Simulation summary

Crystal, Symmetry, Method, V/N [A^3/atom], experiment
Sr₄Se₃S, "Pm3̄m, no. 221", r²SCAN+D3(BJ), 29.6, -
Sn₃SiO₈, "P2/m, no. 10", rigid-ion Morse (force field), 11.0, -
hexagonal NiSe, P63/mmc, PET-OMat-S (machine-learned potential), 15.4, volume = 15.51 Å³/atom (diffraction)
PbSiC2, P3m1, DFT (PBE), 14.4, -
Pb₂TeS, "P4/mmm, no. 123", DFT (PBEsol), 29.9, -
Rb2LiFeF6, P-3m1, DFT (PBE), 16.4, Rb2LiFeF6 (R-3m): volume = 14.37 Å³/atom (diffraction)
intermetallic SrCa₇, "P6̄m2, no. 187", DFT-LDA, 38.7, -
ScTiN2, P4/mmm, DFT-LDA, 9.9, -